Calculated properties

Within DFT-PBE, bcc In is found to have a theoretical density of 6.978 g cm⁻³, a ⟨dNN⟩ of 3.286 Å, a lattice constant a of 3.795 Å and a minimum distance from In to any other atom of 3.286 Å. As measured, In (I4/mmm) has a density of 7.279 g/cm³ (initial density of shock-test sample).
Nowotny–Juza LiZnP was studied in DFT (LDA), where its theoretical density equals 3.885 g cm⁻³, its ⟨dNN⟩ equals 2.429 Å, its lattice constant a equals 5.611 Å and its average of the 8 shortest interatomic distances from the P site equals 2.429 Å. In the lab, it shows a = 5.76 Å.